HgAl2SiSb4 (space group I-42m, No. 121) / r2SCAN meta-GGA / calculated smallest valence-to-conduction band separation at the same k-point 0.88 eV
ZrNiGe (space group P-62m, No. 189) / Boltzmann equation in r2SCAN / relative coherence contribution to the lattice thermal conductivity at 300 K (BTE, r2SCAN) 5.34 % / mean ratio of phonon line width to phonon frequency at 300 K (DFT-BTE, r2SCAN) 1.38 %
La2Cd17 (space group R-3m) / r2SCAN meta-GGA / second-largest principal plasma energy ħω_p as a fraction of the largest 0.99 / solar-weighted absorptance of a planar surface 32 % / visible light transmission (VLT) at 10 nm film thickness 17 % / plasmonic FOM (−Re ε/Im ε) at 633 nm 0.46 / reflectivity at 633 nm 68 % / 633 nm reflectivity contrast between light polarizations 1 points
ordered Zr0.5Ti0.5N (space group R-3m, No. 166) / r2SCAN+rVV10 / volume 10.7 Å³/atom
Hf2ZrO3 (space group P-62m, No. 189) / r2SCAN meta-GGA / magnetization M 0.00 μB/atom
TiFe2BeSi2 (space group C2/m, No. 12) / r2SCAN meta-GGA / magnetization M 0.00 μB/atom
CaSnN2 (space group Fd-3m, No. 227), face: (1 0 0) / a search for surface states (r2SCAN) / calculated energy range of the band gap covered by surface states 0.52 eV / calculated energy by which filled surface states extend into the bandgap 0.24 eV / calculated intrusion of empty surface bands into the bulk gap 0.29 eV
hexagonal CsCdBr3 / r2SCAN+rVV10 / magnetization M 0.00 μB/atom
ordered Hg0.125Zn0.875Te (space group F-43m, No. 216), (100) facet / r2SCAN meta-GGA / γ_surf 0.41 J/m2
Co3B (space group Cmcm) / r2SCAN meta-GGA / magnetization M 1.07 μB/atom [experiment: Co3B (Fe3C type, Pnma): saturation moment per atom = 0.833 μB]
ZnIn6As4Se4 (space group F-43m, No. 216) / TASK / calculated band gap Eg 1.30 eV
NbNF2 (space group I4cm) / HSE06 hybrid DFT / calculated smallest valence-to-conduction band separation at the same k-point 2.27 eV
Ho13Cr5Sb6O42 (space group P1, No. 1) / r2SCAN+U (remark: 4f moments left out; the magnetic order is undecided) / maximum local magnetic moment 2.46 μB / μ0M 0.22 T / lowest energy among non-FM spin configurations, referenced to FM 0.0 meV per magnetic atom
SrPbSeS (space group P4/mmm, No. 123) / r2SCAN+rVV10 / magnetization M 0.00 μB/atom
TiWO5 (space group Cm, No. 8) / r2SCAN+U / ε(0) 25.3
LiAlO2 (space group P41212, No. 92) / Boltzmann equation in r2SCAN / relative coherence contribution to the lattice thermal conductivity at 300 K (BTE, r2SCAN) 2.78 % / highest-to-lowest directional ratio of lattice thermal conductivity κl at 300 K obtained by solving the BTE with r2SCAN force constants 1.26 / lattice thermal conductivity along the least conductive direction at 300 K (BTE, r2SCAN) 16.97 W m-1 K-1 / mean ratio of phonon line width to phonon frequency at 300 K (DFT-BTE, r2SCAN) 1.21 % / isotropic average of the lattice thermal conductivity tensor at 300 K (Boltzmann transport, r2SCAN meta-GGA) 18.42 W m-1 K-1 / average lattice thermal conductivity at 300 K for a grain size of 20 nm (r2SCAN) 6 W m-1 K-1 [experiment: thermal conductivity = 13.5 W/(m K) (300 K, experimental value quoted from Ortiz et al.)]
AgCu2TaSe4 (space group P-42m, No. 111) / r2SCAN meta-GGA / density ρ 6.09 g cm⁻³ / signed distance to the hull of all other phases (positive above) -7 meV per atom / cohesive energy of the solid 4.16 eV per atom
La2GaAlO6 (space group R-3), temperature: 300 / r2SCAN meta-GGA / LTC in the direction of easiest heat flow at 300 K from the phonon Boltzmann equation at the r2SCAN level 5.51 W m-1 K-1 / directionally averaged lattice thermal conductivity κl at 300 K for a monoisotopic composition (Peierls–Boltzmann equation, r2SCAN) 4.75 W m-1 K-1 / four-phonon contribution to the total scattering rate of heat-carrying phonons at 300 K (BTE, r2SCAN) 12.9 % / Λ50 at 300 K (phonon BTE, r2SCAN) 4.6 nm / lattice thermal conductivity along the a axis at 300 K from the Boltzmann transport equation with r2SCAN 4.36 W m-1 K-1 / κ_lat,b (300 K, BTE, r2SCAN) 4.36 W m-1 K-1
Cs3Bi (space group Fm-3m, No. 225), temperature: 300, bands: hse06, carriers: electrons, doping: 19 / strained cells' stresses (r2SCAN+rVV10) / longitudinal modulus used as AMSET input 19 GPa
orthorhombic FeTe2 / r2SCAN meta-GGA / formation energy from the elements -0.07 eV per atom [experiment: formation enthalpy = -17.2 kcal/mol (298 K)]
Mg2C3 (space group Pnnm) / r2SCAN+rVV10 / magnetization M 0.00 μB/atom
Na3Au5S4 (space group Ccce) / r2SCAN meta-GGA / density ρ 7.08 g cm⁻³ / signed distance to the hull of all other phases (positive above) -3 meV per atom / cohesive energy of the solid 3.30 eV per atom
GaGe3PS6 (space group R3m, No. 160) / HSEsol / calculated band gap Eg 1.99 eV
Y4MnGa12 (space group Im-3m, No. 229) / r2SCAN meta-GGA / bulk modulus 81 GPa